Simulation summary

| formula | symmetry | theory | result | observed |
|---|---|---|---|---|
| FeSiO<sub>3</sub> | C2/c | r2SCAN+U | calculated direct band gap 2.60 eV | - |
| ScB<sub>3</sub>O<sub>6</sub> | Ibam | HSE06 | calculated direct band gap 5.83 eV; crystallographic density D<sub>x</sub> 3.24 g/cc; formation energy with respect to competing phases 72 meV per atom | - |
| MgNa<sub>2</sub>Cl<sub>4</sub> | Pbam | r2SCAN+rVV10 | calculated direct band gap 5.78 eV | - |
| Ga<sub>6</sub>La<sub>4</sub>O<sub>15</sub> | Ima2 | HSE06 | calculated direct band gap 4.73 eV; calculated E<sub>g</sub> (with SOC) 4.72 eV | - |
| CdHgSbBr | Pmma | HSE06 | calculated direct band gap 1.87 eV; calculated E<sub>g</sub> (with SOC) 1.58 eV | - |
| TaCu<sub>2</sub>RbTe<sub>4</sub> | Ama2 | HSE06 | calculated direct band gap 1.79 eV; calculated E<sub>g</sub> (with SOC) 1.71 eV | - |
| HgMg<sub>3</sub>Te<sub>4</sub> | I-42m | HSE06 | calculated direct band gap 2.28 eV; calculated E<sub>g</sub> (with SOC) 2.00 eV | - |
| Ga<sub>5</sub>CuTe<sub>8</sub> | P-42m | HSE06 | calculated direct band gap 1.10 eV; calculated E<sub>g</sub> (with SOC) 0.78 eV; crystallographic density D<sub>x</sub> 5.58 g/cc; formation energy with respect to competing phases 8 meV per atom | - |
| HfNF | R-3m | HSE06 | calculated direct band gap 3.88 eV; crystallographic density D<sub>x</sub> 7.78 g/cc | - |
| ScZn<sub>2</sub>SbO<sub>6</sub> | R3 | HSE06 | calculated direct band gap 4.57 eV; crystallographic density D<sub>x</sub> 5.90 g/cc; formation energy with respect to competing phases 15 meV per atom | - |
| Tl<sub>4</sub>SiS<sub>4</sub> | Cc | HSE06 | calculated direct band gap 2.83 eV | - |
| CaGeN<sub>2</sub> | I-42d | HSE06 | calculated direct band gap 4.09 eV; calculated E<sub>g</sub> (with SOC) 4.09 eV; crystallographic density D<sub>x</sub> 4.44 g/cc; formation energy with respect to competing phases 9 meV per atom | - |
| RaAlF5 | P212121 | HSE06 | calculated direct band gap 9.43 eV; calculated E<sub>g</sub> (with SOC) 9.30 eV | - |
| trirutile Ta<sub>2</sub>MgO<sub>6</sub> | - | HSE06 | calculated direct band gap 4.50 eV; calculated E<sub>g</sub> (with SOC) 4.46 eV; crystallographic density D<sub>x</sub> 7.82 g/cc; formation energy with respect to competing phases -37 meV per atom | band gap 4.28 eV (absorption edge in optical transmission) |
| WMg<sub>3</sub>N<sub>4</sub> | Pmn2<sub>1</sub> | r2SCANh | calculated direct band gap 4.95 eV; calculated E<sub>g</sub> (with SOC) 4.82 eV; crystallographic density D<sub>x</sub> 5.08 g/cc; formation energy with respect to competing phases -144 meV per atom | - |
| V<sub>3</sub>AgO<sub>8</sub> | P2<sub>1</sub>/m | HSE06 | calculated direct band gap 2.11 eV | - |
| Cd<sub>4</sub>CaO<sub>5</sub> | P-6m2 | HSE06 | calculated direct band gap 1.72 eV | - |
| In<sub>3</sub>AsSe<sub>3</sub> | Cm | HSE06 | calculated direct band gap 0.92 eV; calculated E<sub>g</sub> (with SOC) 0.89 eV | - |
| Bi4MgO9 | P2/c | HSE06 | calculated direct band gap 2.56 eV; calculated E<sub>g</sub> (with SOC) 2.39 eV | - |
| In<sub>2</sub>Se<sub>5</sub> | C2 | HSE06 | calculated direct band gap 2.00 eV; calculated E<sub>g</sub> (with SOC) 1.93 eV | - |
| Hf<sub>2</sub>ON<sub>2</sub> | P1 | HSE06 | calculated direct band gap 3.27 eV; calculated E<sub>g</sub> (with SOC) 3.05 eV | - |
| Tl<sub>2</sub>GeTe<sub>5</sub> | P4/mbm | HSE06 | calculated direct band gap 0.19 eV | band gap 0.17 eV (Seebeck curve shape) |
| Ag<sub>2</sub>GeO<sub>3</sub> | P2<sub>1</sub>2<sub>1</sub>2<sub>1</sub> | HSE06 | calculated direct band gap 1.28 eV; calculated E<sub>g</sub> (with SOC) 1.24 eV | Ag2GeO3 (phase not stated): band gap 1.8 eV |
| CdMg<sub>5</sub>S<sub>6</sub> | C2/m | HSE06 | calculated direct band gap 3.09 eV | - |
| Cr2TiO8 | C2/m | HSE06 | calculated direct band gap 2.76 eV | - |
| InNa<sub>3</sub>O<sub>3</sub> | P-1 | HSE06 | calculated direct band gap 3.05 eV; calculated E<sub>g</sub> (with SOC) 3.05 eV | - |
| SnPb<sub>3</sub>Te<sub>4</sub> | R-3m | HSE06 | calculated direct band gap 0.89 eV; calculated E<sub>g</sub> (with SOC) 0.12 eV | - |
| Rb2HgTe2 | Ibam | HSE06 | calculated direct band gap 2.15 eV | - |
| SnZnCu<sub>2</sub>Te<sub>3</sub>Se | P1 | HSE06 | calculated direct band gap 0.70 eV; calculated E<sub>g</sub> (with SOC) 0.44 eV | - |
| Nb<sub>2</sub>Hg<sub>2</sub>O<sub>7</sub> | Fd-3m | HSE06 | calculated direct band gap 2.65 eV; calculated E<sub>g</sub> (with SOC) 1.99 eV; crystallographic density D<sub>x</sub> 8.13 g/cc; formation energy with respect to competing phases 4 meV per atom | band gap 1.8 eV |
| CaTe | F-43m | HSE06 | calculated direct band gap 3.89 eV; calculated E<sub>g</sub> (with SOC) 3.64 eV; crystallographic density D<sub>x</sub> 3.12 g/cc; formation energy with respect to competing phases 259 meV per atom | CaTe (B1, Fm-3m): density 4.33 g/cm³; CaTe (Fm-3m): optical gap 4.1 eV |
| CsYCdSe3 | Cmcm | HSE06+D3 | calculated direct band gap 3.19 eV; calculated E<sub>g</sub> (with SOC) 2.96 eV; crystallographic density D<sub>x</sub> 5.32 g/cc; formation energy with respect to competing phases 0 meV per atom | optical gap 2.54 eV (for light along the 11.1 Å axis, at an unstated temperature, by optical absorption, on a single crystal), density 5.114 g/cm³ (orthorhombic, 153 K, calculated from X-ray cell) |